Relaxed structures from a DFT study of interstitial Au in Sc2O3 (Ia-3)

They can include metastable forms and reference structures, such as a clean host or a free molecule. Learned potentials proposed many of the starting structures, and made any amorphous part.

A periodic cell (AuO96Sc64, charge +3), relaxed in r2SCAN:
161
Lattice="-9.8336 -9.8336 0 -9.8336 0 -9.8336 0 -9.8336 -9.8336" pbc="T T T"
O -11.259 -11.129 -18.707
O -13.801 -13.357 -18.369
Au -18.469 -18.493 -18.348
O -16.018 -15.684 -18.303
Sc -12.624 -14.755 -17.193
Sc -12.012 -9.802 -17.201
Sc -14.757 -12.291 -16.862
Sc -10.088 -7.237 -16.701
O -8.556 -8.893 -16.327
O -15.659 -18.29 -16.061
O -16.036 -13.84 -16.149
O -10.785 -11.2 -16.056
O -13.479 -10.779 -16.141
O -13.796 -16.147 -16.038
O -18.347 -16.063 -15.694
O -13.356 -13.465 -15.691
O -11.251 -8.525 -15.639
Sc -12.282 -16.866 -14.756
Sc -17.191 -12.655 -14.753
Sc -12.303 -11.951 -14.756
Sc -7.344 -7.702 -14.758
Sc -14.727 -14.752 -14.749
Sc -9.87 -9.871 -14.73
Sc -9.83 -4.888 -14.703
O -13.358 -18.378 -13.82
O -16.157 -16.045 -13.841
O -11.227 -13.464 -13.812
O -8.446 -11.127 -13.844
O -13.365 -8.55 -13.817
O -10.763 -16.15 -13.456
O -15.676 -13.368 -13.467
O -13.799 -11.231 -13.47
O -8.878 -8.442 -13.549
O -10.776 -6.311 -13.454
O -13.462 -15.702 -13.359
O -18.368 -13.816 -13.352
O -8.54 -13.821 -13.354
O -11.105 -10.775 -13.375
O -6.205 -8.897 -13.383
Sc -14.762 -17.211 -12.648
Sc -9.823 -12.306 -12.648
Sc -16.849 -14.759 -12.295
Sc -11.955 -14.749 -12.308
Sc -12.617 -9.832 -12.305
Sc -7.716 -9.848 -12.309
Sc -2.868 -9.841 -12.319
Sc -11.933 -4.92 -12.274
Sc -14.713 -12.309 -11.961
Sc -9.816 -7.379 -11.961
Sc -9.865 -17.168 -11.944
Sc -4.921 -12.295 -11.939
O -11.185 -18.698 -11.286
O -8.495 -15.734 -11.218
O -13.454 -13.824 -11.227
O -16.009 -10.78 -11.227
O -6.215 -10.796 -11.238
O -11.095 -8.898 -11.24
O -8.541 -5.847 -11.232
O -10.741 -13.39 -11.119
O -18.714 -11.264 -11.149
O -8.886 -11.25 -11.134
O -4.032 -8.462 -11.14
O -13.769 -8.443 -11.135
O -5.859 -6.308 -11.134
O -10.769 -3.493 -11.11
O -11.235 -16.04 -10.775
O -16.139 -13.461 -10.784
O -6.3 -13.476 -10.769
O -13.302 -11.142 -10.804
O -3.51 -11.12 -10.766
O -8.428 -8.555 -10.816
O -11.197 -6.197 -10.77
Sc -7.152 -16.758 -9.937
Sc -9.855 -14.755 -9.875
Sc -17.142 -11.961 -9.87
Sc -14.646 -9.847 -9.867
Sc -12.275 -12.662 -9.834
Sc -7.38 -11.98 -9.834
Sc -9.815 -9.857 -9.843
Sc -4.96 -9.842 -9.829
Sc -12.238 -7.729 -9.836
Sc -2.562 -7.689 -9.846
Sc -7.389 -7.028 -9.841
Sc -14.696 -4.879 -9.83
Sc -9.818 -4.904 -9.84
Sc -4.93 -4.925 -9.84
Sc -12.322 -2.832 -9.831
O -15.965 -8.514 -8.992
O -8.434 -13.575 -8.88
O -11.212 -11.158 -8.887
O -6.365 -8.556 -8.882
O -13.319 -6.2 -8.899
O -3.569 -6.203 -8.891
O -8.441 -3.541 -8.871
O -8.836 -16.417 -8.54
O -13.802 -13.361 -8.549
O -15.632 -11.255 -8.55
O -5.873 -11.251 -8.548
O -10.725 -8.462 -8.548
O -1.176 -8.334 -8.495
O -8.901 -6.279 -8.548
O -6.225 -5.847 -8.453
O -8.497 -0.831 -8.477
O -11.112 -13.879 -8.449
O -8.549 -10.83 -8.437
O -13.399 -8.908 -8.44
O -3.716 -8.911 -8.44
O -11.111 -3.967 -8.424
Sc -14.663 -7.37 -7.751
Sc -9.831 -12.33 -7.715
Sc -4.97 -7.385 -7.714
Sc -9.874 -2.494 -7.691
Sc -11.9 -9.851 -7.372
Sc -7.047 -9.854 -7.367
Sc -7.727 -4.916 -7.374
Sc -2.86 -4.914 -7.385
Sc -7.691 -14.772 -7.33
Sc -16.558 -9.937 -7.314
Sc -9.818 -7.381 -7.024
Sc -4.863 -2.511 -7.001
O -13.444 -10.778 -6.31
O -8.551 -8.906 -6.272
O -11.11 -5.862 -6.304
O -6.206 -3.983 -6.307
O -8.876 -13.382 -6.198
O -10.745 -11.247 -6.18
O -5.875 -8.453 -6.188
O -4.006 -6.316 -6.2
O -1.371 -5.757 -6.23
O -8.906 -3.52 -6.199
O -6.311 -11.141 -5.854
O -8.43 -6.209 -5.851
O -11.213 -8.552 -5.844
O -3.52 -3.636 -5.842
O -6.254 -1.324 -5.814
Sc -12.28 -11.947 -4.914
Sc -14.704 -9.839 -4.885
Sc -9.838 -9.834 -4.897
Sc -4.925 -9.846 -4.922
Sc -7.374 -7.73 -4.903
Sc -2.524 -6.997 -4.857
Sc -9.83 -4.926 -4.919
Sc -4.93 -4.925 -4.913
Sc -7.376 -2.831 -4.908
O -8.418 -11.13 -3.971
O -6.307 -6.216 -3.974
O -1.394 -3.63 -3.962
O -5.854 -3.524 -3.627
O -3.979 -1.404 -3.63
O -11.119 -10.778 -3.488
O -6.2 -8.906 -3.506
O -8.866 -8.466 -3.522
O -3.631 -5.843 -3.507
Sc -9.835 -12.327 -2.841
Sc -4.89 -7.392 -2.828
Sc -7.682 -9.894 -2.499
Sc -7.004 -4.897 -2.488
O -3.615 -3.968 -1.391
O -5.751 -6.258 -1.336
O -8.527 -8.586 -0.731
Sc -0.306 -0.247 -0.304

A periodic cell (AuO96Sc64, charge +1), relaxed in r2SCAN with forces of up to 0.11 eV/Å left:
161
Lattice="-9.8336 -9.8336 0 -9.8336 0 -9.8336 0 -9.8336 -9.8336" pbc="T T T"
O -11.226 -11.125 -18.74
O -13.822 -13.36 -18.372
O -16.037 -15.696 -18.27
Sc -12.656 -14.752 -17.196
Sc -11.934 -9.842 -17.212
Sc -14.757 -12.3 -16.856
Sc -9.84 -7.369 -16.869
O -13.463 -10.774 -16.156
O -8.562 -8.894 -16.158
O -16.037 -13.828 -16.139
O -15.702 -18.264 -16.036
O -13.819 -16.148 -15.992
O -10.773 -11.214 -16.048
O -18.293 -16.039 -15.692
O -13.36 -13.464 -15.672
O -11.238 -8.53 -15.703
Sc -17.21 -12.646 -14.76
Sc -12.297 -11.928 -14.761
Sc -9.85 -9.818 -14.755
Sc -7.405 -7.726 -14.769
Sc -12.302 -16.861 -14.728
Sc -9.848 -14.752 -14.739
Sc -14.757 -14.74 -14.726
Sc -4.932 -9.813 -14.73
O -13.367 -18.387 -13.813
O -16.155 -16.051 -13.835
O -11.208 -13.443 -13.836
O -8.453 -11.104 -13.814
O -13.365 -8.532 -13.826
O -10.766 -16.156 -13.467
O -15.702 -13.354 -13.476
O -13.814 -11.211 -13.481
O -8.911 -8.431 -13.464
O -10.788 -6.304 -13.477
O -18.399 -13.818 -13.364
O -8.549 -13.808 -13.35
O -11.129 -10.76 -13.365
O -6.244 -8.925 -13.379
O -13.5 -15.692 -13.206
Sc -14.796 -17.304 -12.71
Sc -9.821 -12.264 -12.657
Sc -16.919 -14.772 -12.327
Sc -11.825 -14.73 -12.344
Sc -12.644 -9.809 -12.307
Sc -7.752 -9.831 -12.285
Sc -2.807 -9.843 -12.285
Sc -11.962 -4.91 -12.301
Sc -14.75 -12.259 -11.97
Sc -9.868 -7.369 -11.954
Sc -9.817 -17.232 -11.94
Sc -4.927 -12.293 -11.939
O -13.317 -13.684 -11.355
O -11.101 -18.753 -11.23
O -8.544 -15.71 -11.237
O -16.035 -10.799 -11.211
O -6.213 -10.764 -11.237
O -11.132 -8.888 -11.224
O -5.97 -6.469 -11.178
O -8.583 -5.857 -11.217
O -10.69 -13.363 -11.142
O -18.694 -11.27 -11.114
O -8.9 -11.214 -11.123
O -13.822 -8.428 -11.124
O -3.967 -8.408 -11.131
O -10.796 -3.514 -11.125
O -16.045 -13.561 -10.867
O -11.24 -16.042 -10.79
O -6.318 -13.463 -10.773
O -13.339 -11.083 -10.796
O -3.527 -11.113 -10.773
O -8.47 -8.542 -10.772
O -11.266 -6.203 -10.789
Sc -14.362 -15.123 -10.532
Sc -12.198 -12.558 -9.891
Sc -7.364 -16.865 -9.839
Sc -9.815 -14.762 -9.834
Sc -4.922 -14.752 -9.828
Sc -17.166 -12.009 -9.825
Sc -7.375 -11.941 -9.837
Sc -14.74 -9.837 -9.829
Sc -9.835 -9.823 -9.832
Sc -4.928 -9.832 -9.844
Sc -2.404 -7.779 -9.839
Sc -12.307 -7.726 -9.829
Sc -7.465 -7.058 -9.811
Sc -9.881 -4.916 -9.846
Sc -12.311 -2.81 -9.83
Sc -9.801 -0.035 -9.838
O -3.498 -6.211 -8.99
O -8.427 -13.468 -8.895
O -11.195 -11.101 -8.895
O -6.317 -8.576 -8.914
O -16.139 -8.543 -8.893
O -13.361 -6.209 -8.875
O -8.46 -3.653 -8.901
O -8.888 -16.155 -8.553
O -5.85 -11.235 -8.552
O -0.909 -8.465 -8.551
O -11.095 -13.811 -8.466
O -13.616 -13.032 -8.484
O -15.687 -11.209 -8.514
O -3.613 -8.906 -8.452
O -10.787 -8.447 -8.535
O -9.018 -6.311 -8.536
O -8.524 -0.97 -8.452
O -8.543 -10.774 -8.444
O -13.466 -8.905 -8.432
Au -5.397 -4.417 -8.395
O -11.142 -3.973 -8.433
O -6.447 -6.111 -8.196
Sc -9.818 -12.295 -7.726
Sc -14.749 -7.376 -7.712
Sc -4.897 -7.441 -7.704
Sc -9.852 -2.447 -7.742
Sc -7.724 -14.757 -7.377
Sc -16.871 -9.817 -7.387
Sc -11.931 -9.825 -7.373
Sc -7.028 -9.847 -7.384
Sc -2.781 -4.872 -7.381
Sc -7.921 -4.938 -7.303
Sc -9.881 -7.394 -6.997
Sc -4.888 -2.295 -6.902
O -13.442 -10.703 -6.253
O -8.553 -8.904 -6.314
O -11.15 -5.854 -6.289
O -1.3 -5.833 -6.332
O -8.895 -13.357 -6.209
O -10.773 -11.23 -6.204
O -5.848 -8.459 -6.208
O -3.97 -6.303 -6.235
O -6.296 -3.97 -6.241
O -8.963 -3.51 -6.184
O -6.317 -11.129 -5.861
O -11.245 -8.546 -5.828
O -8.505 -6.233 -5.811
O -3.546 -3.606 -5.836
O -6.326 -1.255 -5.82
Sc -9.848 -14.745 -4.928
Sc -12.276 -11.93 -4.889
Sc -9.83 -9.843 -4.91
Sc -4.919 -9.838 -4.923
Sc -7.382 -7.742 -4.918
Sc -2.472 -7.015 -4.931
Sc -4.936 -4.918 -4.915
Sc -7.402 -2.804 -4.892
O -8.442 -11.131 -3.976
O -6.324 -6.214 -3.987
O -1.398 -3.625 -3.981
O -8.894 -8.454 -3.625
O -5.864 -3.521 -3.623
O -3.984 -1.391 -3.62
O -11.119 -10.77 -3.509
O -6.21 -8.907 -3.525
O -3.645 -5.849 -3.538
Sc -9.837 -12.296 -2.801
Sc -4.926 -7.376 -2.817
Sc -7.718 -9.853 -2.455
Sc -7.027 -4.923 -2.458
O -3.643 -3.977 -1.393
O -5.853 -6.308 -1.292
O -8.427 -8.565 -0.94

A periodic cell (AuO96Sc64, charge -1), relaxed in r2SCAN with forces of up to 0.11 eV/Å left:
161
Lattice="-9.8336 -9.8336 0 -9.8336 0 -9.8336 0 -9.8336 -9.8336" pbc="T T T"
O -11.22 -11.189 -18.73
O -13.81 -13.366 -18.382
O -15.997 -15.689 -18.273
Sc -12.646 -14.761 -17.216
Sc -11.895 -9.882 -17.186
Sc -14.741 -12.293 -16.866
Sc -9.962 -7.246 -16.91
O -16.026 -13.794 -16.166
O -15.691 -18.285 -16.061
O -13.812 -16.146 -16.053
O -13.453 -10.781 -16.142
O -8.545 -8.932 -16.131
O -10.764 -11.249 -16.017
O -18.328 -16.035 -15.698
O -13.342 -13.463 -15.699
O -11.245 -8.511 -15.684
Sc -12.299 -16.854 -14.76
Sc -14.753 -14.744 -14.776
Sc -17.202 -12.627 -14.764
Sc -14.733 -9.831 -14.76
Sc -9.834 -9.817 -14.751
Sc -7.433 -7.748 -14.81
Sc -9.864 -14.757 -14.726
Sc -12.286 -11.953 -14.737
Sc -9.801 -4.901 -14.681
O -13.371 -18.384 -13.876
O -16.175 -16.034 -13.933
O -11.259 -13.478 -13.777
O -8.46 -11.139 -13.798
O -13.364 -8.539 -13.81
O -10.786 -16.157 -13.497
O -15.682 -13.357 -13.496
O -13.812 -11.213 -13.479
O -8.918 -8.444 -13.454
O -13.496 -15.692 -13.373
O -6.263 -8.932 -13.432
O -10.773 -6.312 -13.392
O -18.373 -13.764 -13.338
O -8.563 -13.823 -13.343
O -11.128 -10.785 -13.342
Sc -14.832 -17.248 -12.782
Sc -9.86 -12.324 -12.604
Sc -16.891 -14.768 -12.354
Sc -12.639 -9.819 -12.293
Sc -7.737 -9.849 -12.294
Sc -2.826 -9.83 -12.285
Sc -11.944 -4.915 -12.277
Sc -12.005 -14.772 -12.247
Sc -9.796 -17.206 -11.981
Sc -14.768 -12.252 -11.998
Sc -4.926 -12.301 -11.946
Sc -9.845 -7.375 -11.923
O -4.187 -8.625 -11.306
O -6.1 -6.405 -11.299
O -11.097 -18.765 -11.187
O -8.543 -15.713 -11.202
O -13.548 -13.704 -11.202
O -18.696 -11.261 -11.154
O -6.224 -10.801 -11.224
O -16.033 -10.742 -11.229
O -11.128 -8.893 -11.222
O -8.602 -5.835 -11.229
O -10.818 -13.402 -11.079
O -8.915 -11.24 -11.112
O -13.818 -8.429 -11.123
O -10.768 -3.52 -11.112
O -11.161 -16.09 -10.92
O -16.27 -13.401 -10.885
O -6.316 -13.477 -10.774
O -13.352 -11.085 -10.784
O -3.517 -11.148 -10.764
O -8.442 -8.553 -10.769
O -11.247 -6.202 -10.744
Au -4.129 -6.631 -10.153
Sc -9.791 -0.1 -9.864
Sc -7.359 -16.878 -9.848
Sc -12.274 -12.594 -9.838
Sc -7.396 -11.978 -9.832
Sc -17.233 -11.913 -9.843
Sc -4.898 -9.857 -9.84
Sc -14.747 -9.837 -9.832
Sc -9.835 -9.827 -9.831
Sc -12.297 -7.729 -9.83
Sc -7.406 -7.039 -9.844
Sc -14.752 -4.926 -9.836
Sc -9.837 -4.921 -9.832
Sc -12.293 -2.833 -9.833
Sc -9.984 -14.9 -9.656
Sc -2.024 -7.744 -9.61
Sc -5.16 -4.486 -9.648
O -8.459 -13.492 -8.872
O -11.23 -11.057 -8.904
O -16.141 -8.575 -8.896
O -6.322 -8.568 -8.878
O -13.351 -6.211 -8.901
O -8.418 -3.643 -8.886
O -15.662 -11.294 -8.563
O -8.744 -16.191 -8.526
O -13.75 -13.344 -8.469
O -5.861 -11.248 -8.547
O -8.535 -10.763 -8.452
O -10.771 -8.421 -8.543
O -8.899 -6.315 -8.537
O -11.307 -16.141 -8.382
O -11.12 -13.618 -8.387
O -13.461 -8.9 -8.438
O -3.534 -8.874 -8.433
O -0.67 -8.728 -8.427
O -6.234 -5.818 -8.419
O -11.117 -4 -8.429
O -8.522 -0.999 -8.443
Sc -9.802 -12.261 -7.705
Sc -14.753 -7.383 -7.732
Sc -4.952 -7.426 -7.705
Sc -9.832 -2.486 -7.716
Sc -7.705 -14.755 -7.379
Sc -7.031 -9.855 -7.382
Sc -16.88 -9.837 -7.369
Sc -11.937 -9.821 -7.373
Sc -2.647 -4.963 -7.392
Sc -7.761 -4.926 -7.344
Sc -9.84 -7.374 -7.02
Sc -4.897 -2.448 -6.963
O -13.455 -10.765 -6.305
O -8.542 -8.898 -6.325
O -3.951 -6.304 -6.313
O -11.125 -5.849 -6.318
O -6.215 -3.977 -6.315
O -8.875 -13.344 -6.185
O -10.772 -11.212 -6.198
O -5.856 -8.446 -6.207
O -8.909 -3.534 -6.186
O -1.331 -5.7 -6.037
O -6.298 -11.115 -5.855
O -11.22 -8.535 -5.858
O -6.32 -1.301 -5.857
O -8.456 -6.21 -5.836
O -3.528 -3.617 -5.808
Sc -12.287 -11.944 -4.907
Sc -9.837 -9.831 -4.924
Sc -7.378 -7.729 -4.923
Sc -2.447 -6.999 -4.886
Sc -4.909 -4.911 -4.946
Sc -7.392 -2.816 -4.899
Sc -4.927 -0.01 -4.932
O -8.441 -11.112 -3.998
O -6.313 -6.211 -3.991
O -1.394 -3.605 -3.933
O -8.878 -8.441 -3.657
O -5.866 -3.534 -3.635
O -3.982 -1.394 -3.625
O -11.118 -10.75 -3.524
O -6.198 -8.899 -3.541
O -3.638 -5.852 -3.543
Sc -9.846 -12.281 -2.816
Sc -4.921 -7.372 -2.819
Sc -7.711 -9.834 -2.482
Sc -7.045 -4.933 -2.442
O -3.637 -3.989 -1.401
O -5.841 -6.311 -1.301
O -8.419 -8.577 -0.968

A periodic cell (AuO96Sc64, atomic moments summing to 0.9 μB), relaxed in r2SCAN:
161
Lattice="-9.8336 -9.8336 0 -9.8336 0 -9.8336 0 -9.8336 -9.8336" pbc="T T T"
O -11.129 -11.177 -18.779
O -16.062 -15.707 -18.275
O -13.861 -13.456 -18.323
Sc -12.723 -15.037 -17.345
Sc -11.878 -9.84 -17.188
Sc -9.822 -7.376 -16.852
Sc -14.745 -12.313 -16.795
Au -11.651 -12.932 -16.565
O -16.07 -13.824 -16.137
O -10.471 -11.005 -16.128
O -8.51 -8.869 -16.133
O -15.671 -18.286 -16.027
O -13.85 -16.188 -16.048
O -13.407 -10.722 -16.043
O -18.263 -16.041 -15.683
O -11.221 -8.514 -15.676
O -13.58 -13.375 -15.389
Sc -9.905 -14.679 -14.822
Sc -12.294 -16.883 -14.736
Sc -14.808 -14.795 -14.722
Sc -17.208 -12.649 -14.738
Sc -9.807 -9.778 -14.707
Sc -7.363 -7.732 -14.735
Sc -9.826 -4.924 -14.743
Sc -12.429 -11.861 -14.463
O -13.345 -18.405 -13.793
O -16.166 -16.07 -13.764
O -8.429 -11.113 -13.775
O -13.359 -8.523 -13.793
O -11.259 -13.422 -13.72
O -10.774 -16.11 -13.49
O -10.766 -6.321 -13.46
O -8.574 -13.812 -13.39
O -15.715 -13.369 -13.425
O -13.929 -11.131 -13.354
O -8.849 -8.419 -13.432
O -13.472 -15.727 -13.345
O -18.377 -13.819 -13.345
O -11.132 -10.735 -13.312
O -6.185 -8.921 -13.346
Sc -14.742 -17.237 -12.618
Sc -9.82 -12.29 -12.617
Sc -16.852 -14.766 -12.279
Sc -11.95 -14.762 -12.281
Sc -2.802 -9.86 -12.277
Sc -7.701 -9.843 -12.265
Sc -11.936 -4.929 -12.291
Sc -12.67 -9.785 -12.237
Sc -9.84 -17.186 -11.97
Sc -14.77 -12.31 -11.901
Sc -4.909 -12.301 -11.926
Sc -9.818 -7.388 -11.935
O -11.118 -18.715 -11.246
O -8.563 -15.675 -11.236
O -13.459 -13.814 -11.221
O -16.035 -10.757 -11.236
O -6.186 -10.779 -11.2
O -11.11 -8.913 -11.215
O -8.514 -5.904 -11.248
O -10.759 -3.53 -11.153
O -10.767 -13.356 -11.096
O -18.71 -11.225 -11.145
O -8.877 -11.24 -11.096
O -3.97 -8.468 -11.103
O -13.826 -8.432 -11.118
O -5.829 -6.322 -11.101
O -11.232 -16.046 -10.774
O -16.131 -13.474 -10.753
O -6.329 -13.466 -10.784
O -3.503 -11.154 -10.751
O -11.216 -6.241 -10.798
O -13.353 -11.124 -10.74
O -8.429 -8.566 -10.746
Sc -4.969 -14.756 -9.852
Sc -17.154 -11.914 -9.882
Sc -12.274 -7.766 -9.853
Sc -9.789 -4.945 -9.89
Sc -7.399 -16.853 -9.848
Sc -9.842 -14.749 -9.829
Sc -12.284 -12.646 -9.82
Sc -7.361 -11.948 -9.808
Sc -4.884 -9.867 -9.801
Sc -14.744 -9.841 -9.826
Sc -9.818 -9.849 -9.818
Sc -2.449 -7.741 -9.825
Sc -7.348 -7.05 -9.825
Sc -4.901 -4.933 -9.818
Sc -12.271 -2.872 -9.828
O -13.453 -6.313 -9.01
O -8.44 -13.468 -8.89
O -11.217 -11.129 -8.886
O -6.284 -8.565 -8.887
O -16.153 -8.548 -8.909
O -3.505 -6.219 -8.89
O -8.394 -3.621 -8.934
O -11.207 -4.275 -8.66
O -8.858 -6.323 -8.555
O -8.908 -16.15 -8.549
O -13.805 -13.368 -8.539
O -15.658 -11.231 -8.543
O -5.835 -11.247 -8.514
O -0.922 -8.457 -8.548
O -10.771 -8.446 -8.542
O -8.438 -0.825 -8.536
O -11.12 -13.815 -8.428
O -8.532 -10.778 -8.421
O -13.461 -8.928 -8.436
O -3.598 -8.917 -8.419
O -6.179 -5.874 -8.427
Sc -14.799 -7.43 -7.753
Sc -9.549 -2.325 -7.809
Sc -9.83 -12.301 -7.717
Sc -4.892 -7.391 -7.719
Sc -7.736 -14.754 -7.372
Sc -16.819 -9.814 -7.357
Sc -11.939 -9.846 -7.366
Sc -7.01 -9.842 -7.365
Sc -7.701 -4.931 -7.377
Sc -2.802 -4.921 -7.366
Sc -9.823 -7.386 -7.033
Sc -4.905 -2.467 -7.021
O -13.456 -10.781 -6.299
O -8.538 -8.894 -6.315
O -11.163 -5.947 -6.342
O -1.278 -5.849 -6.309
O -6.181 -3.983 -6.31
O -8.901 -13.358 -6.195
O -10.769 -11.239 -6.201
O -5.868 -8.421 -6.201
O -3.973 -6.311 -6.2
O -8.804 -3.493 -6.246
O -8.474 -6.178 -5.857
O -3.511 -3.632 -5.852
O -6.305 -1.292 -5.853
O -6.294 -11.119 -5.837
O -11.228 -8.57 -5.85
Sc -12.284 -11.95 -4.912
Sc -9.835 -9.838 -4.925
Sc -4.936 -9.782 -4.911
Sc -7.398 -7.698 -4.923
Sc -2.456 -7.015 -4.913
Sc -4.913 -4.908 -4.918
Sc -7.365 -2.801 -4.906
Sc -4.902 -0.016 -4.901
O -8.435 -11.119 -3.991
O -6.319 -6.187 -3.993
O -1.393 -3.638 -3.984
O -8.911 -8.432 -3.647
O -5.858 -3.519 -3.62
O -3.974 -1.413 -3.615
O -11.117 -10.777 -3.522
O -6.225 -8.857 -3.523
O -3.632 -5.843 -3.519
Sc -9.83 -12.295 -2.819
Sc -4.93 -7.352 -2.814
Sc -7.73 -9.82 -2.482
Sc -7.053 -4.91 -2.482
O -3.632 -3.996 -1.377
O -5.892 -6.31 -1.307
O -8.44 -8.526 -0.977
Sc -9.828 -9.815 -0.051

A periodic cell (AuO96Sc64, charge +2, atomic moments summing to 0.9 μB), relaxed in r2SCAN:
161
Lattice="-9.8336 -9.8336 0 -9.8336 0 -9.8336 0 -9.8336 -9.8336" pbc="T T T"
O -11.231 -11.122 -18.726
O -13.827 -13.353 -18.362
O -16.05 -15.683 -18.264
Sc -12.654 -14.744 -17.187
Sc -11.931 -9.862 -17.174
Sc -14.76 -12.295 -16.845
Sc -9.838 -7.362 -16.837
O -16.036 -13.828 -16.103
O -13.468 -10.775 -16.132
O -8.561 -8.889 -16.148
O -15.701 -18.267 -16.035
O -13.815 -16.146 -15.961
O -10.775 -11.223 -16.033
O -18.294 -16.034 -15.686
O -11.24 -8.532 -15.682
O -13.368 -13.462 -15.65
Sc -7.42 -7.734 -14.778
Sc -12.283 -16.872 -14.731
Sc -14.761 -14.734 -14.718
Sc -17.214 -12.644 -14.731
Sc -12.305 -11.915 -14.748
Sc -14.763 -9.839 -14.733
Sc -9.849 -9.82 -14.748
O -11.173 -13.418 -13.882
O -13.384 -18.391 -13.817
O -16.161 -16.058 -13.831
O -8.439 -11.115 -13.829
O -13.374 -8.533 -13.814
O -10.755 -16.13 -13.475
O -13.823 -11.225 -13.451
O -8.917 -8.434 -13.462
O -10.793 -6.299 -13.467
O -8.542 -13.81 -13.372
O -15.699 -13.367 -13.413
O -11.126 -10.756 -13.353
O -6.258 -8.96 -13.407
O -18.385 -13.819 -13.342
O -13.49 -15.715 -13.12
Sc -14.858 -17.34 -12.774
Sc -9.793 -12.253 -12.673
Sc -11.775 -14.655 -12.41
Sc -16.879 -14.776 -12.293
Sc -12.645 -9.805 -12.294
Sc -7.759 -9.837 -12.287
Sc -2.8 -9.823 -12.296
Sc -11.967 -4.9 -12.292
Sc -9.839 -17.232 -11.95
Sc -14.727 -12.278 -11.922
Sc -4.93 -12.279 -11.948
Sc -9.865 -7.365 -11.949
O -13.342 -13.769 -11.293
O -11.104 -18.749 -11.198
O -8.599 -15.704 -11.235
O -10.685 -13.361 -11.16
O -16.034 -10.789 -11.213
O -6.21 -10.744 -11.227
O -11.131 -8.882 -11.217
O -5.892 -6.398 -11.181
O -8.559 -5.858 -11.219
O -18.713 -11.244 -11.11
O -8.896 -11.214 -11.126
O -13.822 -8.422 -11.115
O -3.949 -8.238 -11.095
O -10.799 -3.506 -11.117
O -11.424 -16.018 -10.791
Sc -13.852 -15.633 -10.774
O -16.147 -13.47 -10.77
O -6.325 -13.451 -10.783
O -13.341 -11.097 -10.785
O -3.528 -11.065 -10.778
O -8.458 -8.545 -10.777
O -11.259 -6.192 -10.783
Sc -12.191 -12.568 -9.896
Sc -7.385 -16.858 -9.83
Sc -9.828 -14.746 -9.817
Sc -4.931 -14.741 -9.825
Sc -17.219 -11.928 -9.805
Sc -7.378 -11.938 -9.835
Sc -14.746 -9.821 -9.823
Sc -9.834 -9.816 -9.826
Sc -4.939 -9.827 -9.824
Sc -12.307 -7.712 -9.824
Sc -7.434 -7.051 -9.841
Sc -9.873 -4.908 -9.84
Sc -12.315 -2.794 -9.824
Sc -9.794 -0.04 -9.826
Sc -2.335 -7.862 -9.743
O -8.441 -13.468 -8.893
O -11.193 -11.103 -8.893
O -6.313 -8.568 -8.898
O -16.148 -8.531 -8.891
O -13.37 -6.197 -8.862
O -3.472 -6.245 -8.877
Au -5.42 -4.367 -8.899
O -8.47 -3.631 -8.902
O -8.976 -6.308 -8.552
O -8.916 -16.142 -8.542
O -11.107 -13.802 -8.461
O -13.63 -13.042 -8.516
O -15.695 -11.2 -8.521
O -5.847 -11.224 -8.547
O -0.871 -8.494 -8.505
O -10.788 -8.442 -8.534
O -8.537 -10.774 -8.44
O -13.47 -8.89 -8.427
O -3.609 -8.924 -8.43
O -11.148 -3.971 -8.431
O -8.543 -0.952 -8.427
O -6.383 -6.054 -8.325
Sc -9.816 -12.282 -7.714
Sc -14.758 -7.364 -7.706
Sc -4.905 -7.435 -7.697
Sc -9.857 -2.459 -7.728
Sc -7.727 -14.748 -7.363
Sc -16.867 -9.812 -7.38
Sc -11.94 -9.827 -7.377
Sc -7.031 -9.847 -7.368
Sc -7.844 -4.928 -7.351
Sc -2.773 -4.88 -7.355
Sc -9.858 -7.388 -7.019
Sc -4.905 -2.356 -6.953
O -6.215 -3.981 -6.359
O -13.451 -10.736 -6.279
O -8.551 -8.899 -6.305
O -11.136 -5.86 -6.299
O -1.302 -5.828 -6.313
O -8.89 -13.35 -6.195
O -10.776 -11.223 -6.2
O -5.852 -8.454 -6.198
O -3.984 -6.29 -6.228
O -8.911 -3.52 -6.206
O -3.53 -3.613 -5.857
O -6.319 -11.132 -5.847
O -11.241 -8.541 -5.833
O -8.464 -6.219 -5.85
O -6.319 -1.275 -5.846
Sc -12.283 -11.932 -4.901
Sc -9.827 -9.842 -4.917
Sc -7.38 -7.73 -4.912
Sc -2.478 -7.014 -4.915
Sc -9.813 -4.919 -4.946
Sc -4.931 -4.917 -4.923
Sc -0.008 -4.904 -4.904
Sc -7.382 -2.806 -4.924
Sc -4.926 -0.016 -4.932
O -8.447 -11.124 -3.966
O -6.326 -6.2 -3.984
O -1.395 -3.615 -3.974
O -8.908 -8.441 -3.618
O -5.865 -3.514 -3.645
O -3.978 -1.387 -3.623
O -11.128 -10.756 -3.507
O -6.218 -8.893 -3.517
O -3.649 -5.842 -3.531
Sc -9.84 -12.293 -2.794
Sc -4.932 -7.365 -2.803
Sc -7.718 -9.842 -2.453
Sc -7.041 -4.913 -2.46
O -3.649 -3.953 -1.386
O -5.881 -6.299 -1.284
O -8.44 -8.553 -0.939
